DFT results

- Y4As2Se3 (#187): r2SCAN volume per atom 27.8 Å3/atom
- Sn2Ge3Se5 (#12): vdW-DF volume per atom 27.2 Å3/atom
- calcium zirconium oxide (CaZrO3) (#156), (0001) biaxial strain, ε = +2%: PBE volume per atom 13.1 Å3/atom; vs observed: unstrained CaZrO3 (Pm-3m): volume = 12.99 Å³/atom (diffraction)
- Mg2ZnO3 (#139), ε_[100] = -0.8%, uniaxial: LDA volume per atom 9.2 Å3/atom